DFT results

- SnO, sheet, -0.8% biaxial strain in its plane: DFT (PBE) calculated direct band gap 2.792 eV
- Pb2YNbO6 (Fm-3m): DFT (PBE) calculated direct band gap 2.316 eV
- anatase titanium dioxide, (001) biaxial strain, ε = +2%: GFN1-xTB (tight binding) calculated direct band gap 1.715 eV; vs measured: unstrained TiO2 (anatase, I41/amd): smallest direct gap 3.98 eV (experiment quoted from earlier work)
- SiGe (R-3m), (0001) in-plane biaxial strain of +2%, no out-of-plane cell relaxation: HSE06 hybrid DFT calculated direct band gap 0.781 eV